{"compound": "Mg3B2", "space_group": "P63/mmc", "method": "r²SCAN", "calculated band gap [eV]": 0.00}
{"compound": "zinc(II) chloride (ZnCl2)", "space_group": "Pna21", "method": "DD-r2SCANH with spin-orbit coupling", "calculated band gap [eV]": 7.33}
{"compound": "CaVO2F3", "space_group": "Cc", "method": "HSE06", "calculated band gap [eV]": 4.87}
{"compound": "CaGa2O2Se2", "space_group": "P-3m1", "method": "HSE06", "calculated band gap [eV]": 3.43}
{"compound": "anatase-type tin(IV) oxide", "method": "HSE06", "calculated band gap [eV]": 3.39, "expt.": "SnO2 (tetragonal): band gap 3.6 eV (bulk value)"}
{"compound": "β-gallium monosulfide", "method": "DD-r2SCANH with spin-orbit coupling", "calculated band gap [eV]": 2.80, "expt.": "band gap 2.59 eV (beta polytype, hexagonal, 77 K)"}
{"compound": "monoclinic lithium hexachloroindate", "space_group": "C2/m", "method": "HSE06", "calculated band gap [eV]": 4.91}
{"compound": "KLi5Se3", "space_group": "P3m1", "method": "HSE06", "calculated band gap [eV]": 3.61}
{"compound": "inverse perovskite LiSrF3", "method": "HSE06", "calculated band gap [eV]": 9.54}
{"compound": "Lu2Cu2Se3S", "space_group": "P21/m", "method": "HSE06", "calculated band gap [eV]": 2.29}
{"compound": "Ag2ZnSnS4", "space_group": "I-4", "method": "HSE06", "calculated band gap [eV]": 1.64}
{"compound": "CuZnPS4", "space_group": "I-4", "method": "DD-RSH-CAM with spin-orbit coupling", "calculated band gap [eV]": 3.95}
{"compound": "NaAsH2", "space_group": "C2", "method": "DD-r2SCANH with spin-orbit coupling", "calculated band gap [eV]": 3.73}
{"compound": "Y2O2(O2)", "space_group": "C2/m", "method": "HSE06", "calculated band gap [eV]": 4.92}
{"compound": "rhombohedral diantimony triselenide", "space_group": "R-3m", "method": "r2SCAN+rVV10", "calculated band gap [eV]": 0.15, "expt.": "Sb2Se3 (Pnma): band gap 1.18 eV (298 K)"}
{"compound": "NaMgP", "space_group": "Pnma", "method": "r²SCAN", "calculated band gap [eV]": 2.42}